First-principles data

We ran vdW-DF2 on IrRuO4 (Cmmm) ((100) plane strained biaxially by -0.75%) and found that its volume is 11 Å³ per atom.
When In2Ni3Sb2 (C2/m) is calculated with DFT-PBE, the volume is 18 Å³ per atom.
We ran DFT-PBE on ordered Hf0.5Zr0.5O2 (Pmmn) and found that its volume is 11 Å³ per atom.
When wurtzite gallium antimonide (P63mc) (Cmc21 symmetry before relaxation) is calculated with RPBE, the volume is 32 Å³ per atom.
When TlNi2PbF9 (C2/c) is calculated with PBE+U, the volume is 14 Å³ per atom.
When lanthanum diantimonide (LaSb2) (Cmcm) ((001) plane strained biaxially by +1%) is calculated with CHGNet 0.3.0 (machine-learned potential) (remark: doubtful: it relaxed to a cell whose proportions differ from the given one's by over 8%), the volume is 30 Å³ per atom.
We ran PET-OMAD-S+D3(BJ) (machine-learned potential) on ordered In0.5Ga0.5N (P3m1) (uniaxial strain ε = +2.4% along [0001]) and found that its volume is 13 Å³ per atom.
We ran PBE+D3(BJ) on antimony (Sb) (Pm-3m) (initial space group R-3m) and found that its volume is 28 Å³ per atom. As measured, Sb (Pm-3m) has a volume of 31.55 Å³/atom (diffraction).
When Zn3Ag3Ge2 (Pmm2) is calculated with r2SCAN+D3(BJ)-ATM, the volume is 16 Å³ per atom.
We ran DFT-PBEsol on beta-tin germanium and found that its volume is 18 Å³ per atom. As measured, Ge (Fd-3m) has a volume of 22.64 Å³/atom (298 K, diffraction).
We ran MACE-MPA-0 (machine-learned potential) on Y4AsO4Cl (P2/m) and found that its volume is 18 Å³ per atom.
When 312 MAX phase Ti3C2Ge is calculated with PET-OMat-S (machine-learned potential), the volume is 12 Å³ per atom.
When ZrTi3Si4 (Pm) is calculated with DFT-r2SCAN, the volume is 16 Å³ per atom.
When Ni3Pt2Fe4Mn (Pm) (uniaxial strain ε = +1% along [010]) is calculated with DFT-PBE, the volume is 13 Å³ per atom.
When MgAg2 (Cmcm) (at 12 GPa) is calculated with DFT-PBEsol, the volume is 15 Å³ per atom.
When ordered Ta0.5Nb0.5P (Fmm2) is calculated with DFT-PBE, the volume is 16 Å³ per atom.
When 4H-silicon carbide (input structure: variant 2 in space group P63mc) is calculated with DFT-PBEsol, the volume is 10 Å³ per atom. In experiments on SiC (R3m), the volume is 10.36 Å³/atom (diffraction).
We ran SevenNet-0 (machine-learned potential) on NiPtGeSi (P4mm) and found that its volume is 14 Å³ per atom.
When InSc2YN4 (I-4m2) (uniaxial strain ε = -1% along [001]) is calculated with MACE-MPA-0 (machine-learned potential), the volume is 13 Å³ per atom.
When Ti2Pb3S7 (I4/mmm) is calculated with PET-OMat-S (machine-learned potential), the volume is 23 Å³ per atom.
When ordered Hf1.5Zr0.5TaN3 (C2) (uniaxial strain ε = -1.2% along [001]) is calculated with DFT-PBE, the volume is 11 Å³ per atom.
We ran DFT-PBE on Ga2Al2NP3 (Pm) and found that its volume is 18 Å³ per atom.
We ran PET-OMat-S+D3(BJ) (machine-learned potential) on strontium lanthanum gallate (SrLaGaO4) (I4mm) and found that its volume is 13 Å³ per atom.
We ran MACE-MPA-0 (machine-learned potential) on ordered MnP0.5As0.5 (Pmn21) ((001) plane strained biaxially by -1.5%) and found that its volume is 13 Å³ per atom.